DFT results

W4Mo4C3 in P2/m was studied in DFT-r2SCAN, where its bulk modulus equals 314 GPa. Ba4AgAsTe2 in I4/mmm was studied in DFT-r2SCAN, where its volume equals 42.2 Å³/atom. Cs$_{4}$CaCdO$_{4}$ in P2$_{1}$2$_{1}$2 was studied in DFT-HSE06, where its calculated least direct gap equals 3.42 eV. Within GW (G₀W₀@r2SCAN), Lu(OH)Br2 in P-1 (start: r²SCAN) is found to have a calculated band gap of 7.23 eV. Within DFT-PBE, Be$_{2}$(H$_{2}$PO$_{2}$)$_{3}$(OH) in C2 is found to have a formation energy of -1.37 eV/atom. KGaH$_{4}$ in Cmcm was studied in DFT-r2SCAN, where its calculated least direct gap equals 5.68 eV. Within r2SCAN+rVV10, GdHBr in R-3m is found to have a density of 6.33 g/cm³, an energy above competing phases of -49 meV/atom, a cohesive energy of 4.12 eV/atom and a states at Fermi level of 0.11 per eV per atom. Within DFT-PBE, FeSnF$_{6}$ in R-3 is found to have a volume of 15.3 Å³/atom. When it is measured, the volume is 14.09 Å³/atom (diffraction). sodium barium vanadium telluride (Na2BaVTe4) in P-42_1c, no. 114 was studied in DFT-r2SCAN, where its volume equals 32.9 Å³/atom. TlAlF$_{4}$ in Cmcm was studied in DFT-r2SCAN, where its net magnetic moment equals 0.00 μB/atom. NbSiSe$_{4}$Br$_{4}$ in P-1 was studied in DFT (LDA), where its net magnetic moment equals 0.00 μB/atom. Within optB86b-vdW, NaHoO$_{2}$ in R-3m (remark: 4f levels left out) is found to have a calculated band gap of 4.29 eV. SnGeS$_{3}$ in P2$_{1}$/c was studied in r2SCAN+rVV10, where its density equals 3.90 g/cm³, its energy above competing phases equals -5 meV/atom and its cohesive energy equals 3.80 eV/atom. Measurements on SnGeS3 (P21/c) find a density of 3.879 g/cm³ (monoclinic, calculated from X-ray cell). MnSiO$_{2}$(OH)$_{2}$ in P2$_{1}$ was studied in DFT-PBE, where its density equals 2.35 g/cm³, its energy above competing phases equals 79 meV/atom and its cohesive energy equals 4.90 eV/atom. Within DFT-PBE, CsCuMgTe$_{2}$ in I-4m2 is found to have a volume of 32.4 Å³/atom. Within DFT-PBE, CsMnBr3 in P63/mmc is found to have a net magnetic moment of 0.00 μB/atom.